{"formula": "α-cristobalite SiO2", "sg": "P41212", "case": "+1% biaxial strain in the (100) plane", "experiment": "unstrained SiO2 (P42/mnm): optical gap = 8.75 eV (single crystal, 290 K, optical absorption threshold)", "xc": "HSE", "computed direct gap Eg,dir [eV]": 7.375}
{"formula": "monoclinic Br2 Cs1 F1 Sn1", "sg": "P21/m, No. 11", "xc": "r2SCANh+SOC", "computed energy band gap [eV]": 3.7}
{"formula": "β-cristobalite-type GeO2", "sg": "I-42d", "experiment": "GeO2 (rutile-type, P42/mnm): highest zone-centre phonon = 873 cm⁻¹ (300 K, micro-Raman spectroscopy)", "xc": "r²SCAN", "remark": "without LO-TO splitting", "highest-frequency Γ mode without LO–TO splitting [cm⁻¹]": 931}
{"formula": "hexagonal Ba1 Pt1 Te1", "sg": "P63/mmc, No. 194", "xc": "r²SCAN", "atomic volume [Å³/atom]": 29}
{"formula": "tetragonal Ag1 Ba1 Zr1", "sg": "P4/nmm, No. 129", "xc": "HSE", "formation energy per atom [eV atom⁻¹]": 0.2}
{"formula": "tetragonal Al2 Ni4 Sc1 Ti1", "sg": "P4/mmm, No. 123", "xc": "HSE", "mean density of states in a window of roughly ±0.2 eV centred on EF [states/eV per atom]": 0.412}
{"formula": "tetragonal As1 Co1 La1", "sg": "I41md, No. 109", "case": "in the LaRhAs lattice", "xc": "GGA-PBEsol", "remark": "without LO-TO splitting", "highest-frequency Γ mode without LO–TO splitting [cm⁻¹]": 210}
{"formula": "monoclinic Si3 Sr2 Zn1", "sg": "Cm, No. 8", "xc": "GGA-PBEsol", "average Si-site bond length (first coordination sphere) [Å]": 2.828}
{"formula": "cubic Mg1 Rh2 Ta1", "sg": "Fm-3m, No. 225", "xc": "HSE", "softest optical mode frequency at q = 0 (negative if unstable) [cm⁻¹]": 153.9}
{"formula": "monoclinic ordered Na0.5Li1.5BeS2", "sg": "Cm, No. 8", "xc": "DSH", "computed energy band gap [eV]": 6.0}
{"formula": "RbNaMgO2", "sg": "C2/c", "case": "+3% biaxial strain in the (001) plane", "xc": "evGW0@r2SCAN", "computed direct gap Eg,dir [eV]": 5.116}
{"formula": "cubic Ag1 As1 Sr2", "sg": "Fm-3m, No. 225", "xc": "BEEF-vdW", "remark": "without LO-TO splitting", "highest-frequency Γ mode without LO–TO splitting [cm⁻¹]": 116}
{"formula": "orthorhombic ordered Cd0.8Zn0.2S0.6Se0.4", "sg": "Imm2, No. 44", "xc": "Stillinger-Weber (force field)", "remark": "without LO-TO splitting", "highest-frequency Γ mode without LO–TO splitting [cm⁻¹]": 424}
{"formula": "La2AuSi", "sg": "Amm2", "xc": "r²SCAN", "electrical resistivity at 300 K [micro-ohm cm]": 117}
{"formula": "rhombohedral O6 S2 Si1 Sn6", "sg": "R3m, No. 160", "xc": "r2SCAN+rVV10", "me* [m0]": 0.49}
{"formula": "cubic K6 O1 Te2", "sg": "Fm-3m, No. 225", "xc": "N12", "remark": "doubtful", "mean clamped-ion dielectric constant": 4.245, "zero-frequency electronic refractive index (directional average)": 2.060}
{"formula": "tetragonal ordered AuIn0.5Ga0.5S2", "sg": "I-4, No. 82", "case": "in the Ag2InGaS4 lattice", "xc": "GGA-PBEsol", "remark": "without LO-TO splitting", "highest-frequency Γ mode without LO–TO splitting [cm⁻¹]": 323}
{"formula": "BaSbO3", "sg": "R-3", "xc": "SevenNet-l3i5 (machine-learned potential)", "formation energy per atom [eV atom⁻¹]": -2.0}
{"formula": "rhombohedral silver hexafluoroantimonate(V)", "sg": "R-3, No. 148", "case": "under 12 GPa pressure", "xc": "HISS", "computed direct gap Eg,dir [eV]": 4.930}
{"formula": "hexagonal lanthanum scandate", "sg": "P63/mmc, No. 194", "experiment": "LaScO3 (Pnma): volume = 13.31 Å³/atom (diffraction)", "xc": "GGA-PBEsol", "atomic volume [Å³/atom]": 15}
{"formula": "wurtzite indium(III) nitride", "case": "-4.5% biaxial strain parallel to (10-10)", "experiment": "unstrained InN (P63mc): electron mobility = 3300 cm²/(V s); unstrained InN (wurtzite, P63mc): hole mobility = 30 cm²/(V s) (300 K)", "xc": "PBEsol on HSE06 bands with spin–orbit coupling", "orientation-averaged electron mobility at 300 K [cm²/Vs]": 3259, "mean mobility of electrons parallel to the strained plane at T = 300 K [cm²/Vs]": 3074, "electron mobility μ⊥ (perpendicular to the strained plane, T = 300 K) [cm²/Vs]": 3630, "one-third of the trace of the hole mobility tensor at 300 K [cm²/Vs]": 110.6, "hole mobility at 300 K averaged over directions in the strained plane [cm²/Vs]": 140.8, "component of the hole mobility tensor normal to the strained plane at 300 K [cm²/Vs]": 50.08}
{"formula": "rhombohedral magnesium bromide", "sg": "R-3m, No. 166", "xc": "r2SCAN+D3(BJ)", "remark": "doubtful", "lattice thermal conductivity parallel to c (300 K) [W/m-K]": 0.851}
{"formula": "rhombohedral Cs1 Li2 Sb1", "sg": "R-3m, No. 166", "xc": "GW (G₀W₀@r2SCAN)", "computed energy band gap [eV]": 1.7}
{"formula": "orthorhombic B2 Cr2 In1", "sg": "Cmmm, No. 65", "xc": "r²SCAN", "crystal density [g/cm³]": 7.462, "⟨dNN⟩ [Å]": 2.088, "lattice parameter a [Å]": 2.923, "lattice parameter b [Å]": 12.46, "unit cell dimension c [Å]": 2.939, "average nearest-neighbor distance at the 6-coordinate Cr site [Å]": 2.162}